* AlEt3 adsorbed on bare monoclinic HfO2(001), coverage 0.95 per nm², intact: r2SCAN+rVV10 (remark: the surface is metastable, as it has a lower form; at best metastable, as a reacted form is lower in r2SCAN+rVV10) E_def(surface) 0.64 eV, adsorbate distortion energy 1.08 eV, adsorbate-surface interaction energy E_int at the adsorbed geometry -4.43 eV, adsorption energy contribution from nonlocal vdW correlation -0.68 eV
* bixbyite Y2O3(111) with a bridging hydroxyl coverage of 3.1 OH/nm², reaction O-H* + TiCl4 → O-TiCl3* + HCl (first ligand exchange), A = 1.94 nm² per surface cell: RPBE//r2SCAN+rVV10 (remark: not checked against measurements) reactant adsorption energy (negative if bound) -1.21 eV, reaction energy at the most stable site found, from separated reactants to separated products -0.77 eV, energy of reaction from isolated reactants to adsorbed products, before any product desorbs -0.56 eV
* amorphous hydrogenated silicon with 10 at.% hydrogen content (simulated as H12Si108), reaction Si-H + NH3 → Si-NH2 + H2 of one molecule with one Si-H bond, for a typical Si–H bond of 1.5 Å, d(Si–H) = 1.50 Å and d(Si–Si) = 2.30, 2.32, 2.32 Å at the attacked Si, departing H coordinated to 1 Si: r2SCAN on r2SCAN+rVV10 geometries (remark: barely checked against measurements; a learned potential made the glass; some cells of the glass have a lower form; probably about 0.2 eV too low, to judge by coupled cluster on molecules; the highest of 2 saddles) transition-state energy relative to the gas-phase molecule and pristine glass 1.32 eV
* amorphous InGaZnO4 generated with a cooling rate of 3 K/ps, O atom (bonded to 2 In and 2 Zn; 3.73 Å from the defect) at an O vacancy with one H 2.2 Å away (charge -1; as H on metal; the missing O was bonded to 2 Ga and 1 Zn; the metals nearest to the vacant site are Ga at 1.6 Å, Ga at 1.6 Å, Zn at 2.1 Å, Ga at 3.2 Å and Zn at 3.4 Å): HSE06 on r2SCAN geometries (remark: such values missed their lab check; a learned potential made the glass; metals trap two of the electrons, and in HSE06 such forms are almost never as stable as charge +1) C_Q(¹⁷O) -1.66 MHz
* wurtzite ZnO, silver substituting for zinc (Ag(Zn)), defect charge -1, conc. 1E20 cm-3, w/o free-carrier scattering, directional avg.: r2SCAN + T-matrix and Boltzmann transport (remark: this method missed its lab check on dopants that give free carriers; rough, as an atom is too loosely held to be harmonic) lattice thermal conductivity at 300 K with defect scattering from the mass difference only 42.6 W m⁻¹ K⁻¹
* tetragonal GeO2, chromium substituting for germanium (Cr(Ge)), charge +1, spin 1/2, about D2h symmetry, nucleus: O with 1 Cr at 1.88 Å and 2 Ge at 1.91 Å, 1.88 Å from the atom with the most spin, mean of 2 alike: r2SCAN on HSE06 geometries eQV_zz/h at the ¹⁷O nucleus 5.61 MHz, Voronoi spin population of the atom -0.030 electrons
* gaseous Ir(C5Me5)(cod), name: (1,5-cyclooctadiene)(pentamethylcyclopentadienyl)iridium: G0W0@ωB97X-D3(BJ)//ωB97X-D3(BJ) (remark: not checked against measurements) ionisation energy of occupied level 13, counted from the highest, degenerate levels grouped 12.9 eV, ionisation energy of occupied level 14, counted from the highest, degenerate levels grouped 13.3 eV, ionisation energy of occupied level 15, counted from the highest, degenerate levels grouped 13.8 eV, ionisation energy of occupied level 16, counted from the highest, degenerate levels grouped 14.1 eV, ionisation energy of occupied level 17, counted from the highest, degenerate levels grouped 14.5 eV, ionisation energy of occupied level 18, counted from the highest, degenerate levels grouped 14.7 eV
* Ni3Si (space group Pm-3m, cubic), vacancy-assisted lanthanum migration, occupying the Ni lattice site, associated with a missing Ni atom: PBEsol on r2SCAN geometries (remark: the same calculation in r2SCAN missed its lab check; an upper bound) extrinsic diffusion activation energy (fixed vacancy concentration) 0.24 eV
* clean Ta(110), F atom (bonded to 2 Ta of the surface) of reacted NF3 (split into N (on Ta) and 3 × F (on Ta)), surface concentration Γ = 0.81 nm⁻²: r2SCAN on r2SCAN+rVV10 geometries (remark: other products may be lower) F Bader charge (ground state) -0.76 e, final-state partial charge on F from Bader analysis, including the charge of the core hole -0.07 e, core-hole-induced increase in the adsorbate's Bader electron count (overestimates CT) 0.33
* Mo (space group Im-3m, cubic), P atom adsorption on the (110) surface, unreconstructed vicinal (5 4 -1) surface, steps along [1-11], terrace width 11.5 Å, one P atom per 8.1 Å of step length: GGA-PBEsol (remark: the same calculation in r2SCAN+rVV10 missed its lab check) step-edge binding energy Eb (most favourable terrace site to most favourable step site, positive for attraction to the step) 0.38 eV, ΔE_step per unit step length (P, terrace → step) -47 meV/Å, log10 of the step-to-terrace site occupancy ratio (most stable site of each, dilute Boltzmann estimate at 25 °C) 6.4, log10 of the step-to-terrace site occupancy ratio (most stable site of each, dilute Boltzmann estimate at 200 °C) 4.1, log10 of the step-to-terrace site occupancy ratio (most stable site of each, dilute Boltzmann estimate at 400 °C) 2.8
* gaseous Cu(OH)(iPr-amd), name: (N,N'-diisopropylacetamidinato)(hydroxo)copper: ωB97M-V//ωB97X-D3(BJ) N 2p character of the added electron's orbital after structural rearrangement of the anion 71 %, Cu 3d character of the added electron's orbital after structural rearrangement of the anion 19 %, C 2p character of the added electron's orbital after structural rearrangement of the anion 5 %, root-mean-square radius of the orbital occupied by the excess electron in the rearranged anion 2.1 Å
* Si0.5Ge0.5(100)-2×1 with one Cl saturating the dangling bond of each dimer atom, etch step (*Si)2SiCl2 → the surface without it + SiCl2(g) (SiCl2 leaving; once the site has reacted with 1 HCl), at the Si that starts bonded to Cl at 2.06, Cl at 2.07, Si at 2.36 and Si at 2.38 Å, whose 2.36 Å bond breaks, whose 2.38 Å bond breaks, 1.22 nm² cell: r2SCAN+rVV10 (remark: includes the strain of a crowded layer; its k-points omit Γ, so the gap may be too wide; one random arrangement of the alloy) energy of the highest occupied state of the initial slab, referenced to vacuum -6.30 eV, E_LUMO − E_vac of the slab before reaction -4.77 eV
* monoclinic Ga2O3, magnesium substituting for gallium paired with sulfur substituting for oxygen (Mg(Ga)–S(O)), net charge +3, O and Ga sites with O–Ga bond lengths of 1.84–1.94 Å (×3) and 1.94–2.07 Å (×6) respectively: r²SCAN (remark: such values missed their lab check) initial-state O 1s core-level shift (CLS, binding-energy scale) from pristine bulk for one atom in the shell 3.1 Å from the defect center, higher in value of the shell's 2 site classes 1.14 eV, initial-state ΔEB(O 1s), defective minus perfect crystal, for a single atom 3.3 Å from the defect centre (lower signed value of 2 site types there) 0.76 eV, initial-state O 1s core-level shift (CLS, binding-energy scale) from pristine bulk for one atom in the shell 3.3 Å from the defect center, higher in value of the shell's 2 site classes 1.03 eV, defect-induced change in the 1s binding energy of one oxygen atom 3.6 Å from the center of the defect (initial-state model, relative to the perfect crystal) 1.19 eV
* Ir(C2H4)2(acac) adsorbate on Ir(211) in the presence of 5.5 pre-adsorbed H atoms per nm², 1.82 nm² cell, acac: acetylacetonate: RPBE//rev-vdW-DF2 (remark: the same calculation in rev-vdW-DF2 missed its lab check on clean surfaces) adsorption energy (negative values indicate binding) 0.55 eV
* ZB InP, carbon substituting for phosphorus paired with a phosphorus vacancy (C(P)–V(P)), charge +1, spin 1/2, about Cs symmetry, nucleus: P with 4 In at 2.54 to 2.59 Å, 2.54 Å from the atom with the most spin, mean of 2 alike: DD-PBE0 on HSE06 geometries (remark: this charge is never the stable one) Voronoi spin population of the atom 0.029 electrons
* Cu3Sn (space group Pmmn, orthorhombic), D0a structure, axes b < c < a: RPBE a 5.606 Å, cell parameter along the b axis 4.384 Å, lattice parameter c 4.918 Å [lab value: a = 4.32, b = 5.49, c = 4.74 Å (diffraction, on the paper's own axes)]
* gaseous Ru(CO)(PMe3), name: carbonyl(trimethylphosphine)ruthenium: CCSD(T)//ωB97X-D3(BJ) (remark: not checked against measurements; a ground state's spin is unsure; spin-contaminated) EA_ad 0.56 eV
* clean Si(100)-p(2×2) (buckled dimers) + 1.7 HF/nm², recoil ejection of SiF from the surface, 8.453 eV of recoil energy imparted along the outward normal to the entire SiF moiety, attached via 3 Si–Si bonds with its Si lying 1.50 Å beneath the topmost atom, 1.18 nm² simulation cell, 0 K, single run: r2SCAN molecular dynamics maximum attractive force on the departing SiF 4.42 eV/Å, outward z-displacement of SiF at the point of maximum force 1.11 Å, polar angle of the SiF flight direction upon escape from the surface 43 deg, tangential translational energy of the SiF fragment as it breaks free of the surface 0.50 eV, kinetic energy of the SiF group about its centre of mass as it comes free 0.06 eV, slab KE as the SiF fragment clears the surface 0.57 eV
* C (space group Fd-3m, cubic), C_i at the Lomer dislocation, Burgers vector 1/2⟨110⟩, line along ⟨110⟩, glide plane (001), core structure: 5/7 ring, one defect per 10.1 Å of line: dielectric-dependent r2SCAN hybrid on r2SCAN geometries (remark: the same calculation in r2SCAN missed its lab check in Si; the crystal between the cell's cores is strongly sheared) binding energy to the dislocation in charge state 0 (positive = attractive) 6.31 eV
* Rh(CH2CHCH2)(CO)2 adsorbed on Si-terminated MnP-type RhSi(011) (axes b < a < c) precovered with 7.6 CH3 per nm², in-plane cell area 1.58 nm²: RPBE//rev-vdW-DF2 (remark: the same calculation in rev-vdW-DF2 missed its lab check on clean surfaces; the layer rearranges into a higher form than its reference, and a lower one may exist; the search may have missed a lower arrangement of the layer) adsorption energy (negative values indicate binding) 2.60 eV, E_ads − E_ads(clean surface), positive if weaker 3.63 eV
* Zn adatom on a freestanding 2H-MoS2 monolayer: HSE thermodynamically stable charge state with the Fermi level at mid-gap 0.00 e, upper end of the range of stable charges 1 e, q_min (stable charge states) 0.00 e
* cubic AlAs, indium interstitial (In(i)), ground-state configuration along the migration path: r²SCAN (remark: a rival form or path lies close; not checked against measurements) charge-state +1 relaxation volume, Fermi level pinned to the valence band edge 24.9 Å³, V_rel (q = +1, EF = CBM) 21.8 Å³
* vacant O site near the junction of HfO2 with the (001) surface of Si, 2.7 Å into the amorphous HfO2 from interface 1, the upper (001) face of Si against HfO2, total charge 0, reaction: the O vacancy + H2 → 2 H on its cations: r2SCAN+rVV10 (remark: one path at one site in one model; the H2 is bound to the site; a doubtful saddle; no saddle lies above both ends; not checked against measurements) ETS relative to neutral site + H2(g) 0.47 eV
* metal-ferroelectric-metal stack of (001)-oriented P4mm KNbO3 and Ag(001) electrodes at zero bias, 17 cation planes thick, ending in NbO2, fcc Ag strained to fit the film, started as one domain, polarity named as it started: PBEsol with a finer k-mesh on r2SCAN+rVV10 geometries (remark: the same calculation in HSE06 missed its lab check; the film split into two opposed domains, so its polarization and field are only means; sensitive to the k-mesh; carriers spilled into the film in r2SCAN+rVV10, so barriers and fields reflect a pinned band edge, not the interface; rough, as the potential in the film isn't linear) Φn (P pointing away from the interface) -0.41 eV, electron barrier height for polarization directed toward the interface -0.43 eV, φBp at the interface where P points from the electrode into the film 1.93 eV, depth of the valence-band maximum below the electrode Fermi level (P toward the interface) 1.94 eV
* a Si vacancy near the interface of SiO2 on 4H-SiC(1-100), 2.8 Å into the 4H-SiC from interface 1, at a site bonded to 4 C: TASK (remark: one site in one model; the defect moves or rebonds away from this site; the same calculation in HSE06 missed its lab check) effective correlation energy U_eff at charge state +1 0.97 eV, effective correlation energy U_eff at charge state 0 -1.03 eV, effective correlation energy U_eff at charge state -1 1.02 eV
* gaseous Ti2(dmae)4(C2H4O2)2 in the saturated vapor over solid Ti2(dmae)4(C2H4O2)2 (C2H4O2 has SMILES [O-]CC[O-]), crystalline molecular solid, P-1 symmetry, primitive-cell Z = 1: PBE0-D4//rev-vdW-DF2 (remark: the same calculation in rev-vdW-DF2 missed its lab check on differences between like compounds; melting and decomposition are ignored; this method overstates metal-organics' vapor pressures, on average over tenfold) vapor mole fraction yi at P_sat = 1 Torr 0.49
* IrSi (space group Pnma), MnP-type structure, axes b < a < c, in shear on (100) along [010], other stresses relaxed: r²SCAN strain energy at 1.4% shear strain 0.9 meV atom⁻¹, strain energy at 3.5% shear strain 5.5 meV atom⁻¹, strain energy at 7% shear strain 20.9 meV atom⁻¹, strain energy at 10.5% shear strain 43.2 meV atom⁻¹, strain energy at 12.2% shear strain 55.5 meV atom⁻¹, strain energy at 14% shear strain 68.1 meV atom⁻¹
* Mn_Si substitutional defect at the (011) twin boundary of MnP-type NiSi, segregant areal density 1.51 nm^-2: RPBE (remark: not checked against measurements; the solute's site lies off the boundary plane) segregation energy from the same sort of site in bulk NiSi (negative if bound) at the most stable site 0.12 eV
* gas-phase ion-pair formation e⁻ + Si(iBu)Cl3 → SiCl3⁻ + iBu⁺ (rearranged) + e⁻: CCSD(T)//ωB97X-D3(BJ) (remark: not checked against measurements) thermochemical threshold at 0 K 7.61 eV
* a Si dangling bond (backed by two O and one Si) near the interface of SiO2 on Si0.75Ge0.25(110) strained to Si, 1.4 Å into the amorphous SiO2 from interface 1, total charge 0, reaction: Si-H + NH3 → Si-NH2 + H2: r2SCAN+rVV10 + transition-state theory with a kT/h prefactor (remark: one path at one site in one model; an end point may not be fully relaxed; more than one step, with one saddle converged; not checked against measurements) log10 of the ZPE-corrected forward rate constant in s⁻¹ at 125 °C 3.6, log10 of the ZPE-corrected forward rate constant in s⁻¹ at 400 °C 7.7, decadic logarithm of the ZPVE-corrected rate constant of the reverse reaction in s⁻¹ at 125 °C 1.3, decadic logarithm of the ZPVE-corrected rate constant of the reverse reaction in s⁻¹ at 400 °C 6.3
* clean TiN(100) surface, one impact of a neutral 25 eV Ar atom, θin = 0°, aimed 0.1 Å from the topmost atom, here N, along a line 0.10 Å from N in the top level and 0.10 Å from Ti 2.2 Å below the top level, surface at 0 K, depth below the host's top atom, negative if above: r2SCAN molecular dynamics (remark: one trajectory, not a mean) distance from the projectile to the nearest atom at 54.3 fs 2.35 Å, distance from the projectile to the nearest atom at 70.4 fs 2.72 Å, distance from the projectile to the nearest atom at 83.9 fs 3.04 Å, distance from the projectile to the nearest atom at 97.6 fs 3.39 Å, distance from the projectile to the nearest atom at 124 fs 3.72 Å, distance from the projectile to the nearest atom at 138.6 fs 3.78 Å
* GeSe glass, reaction Ge-Se + HCl → Ge-Cl + H-Se of one molecule with one Ge-Se bond, single site selected for low ETS, d(Ge–Se) = 2.41 Å, θ(Ge–Se–Ge) = 113°, attacked Ge bonded to 1 Se + 3 Ge, leaving Se to 2 Ge: rev-vdW-DF2 on r2SCAN+rVV10 geometries (remark: not checked against measurements; a learned potential made the glass) pre-reactive complex energy relative to the separated reactants (free molecule and empty glass) -0.56 eV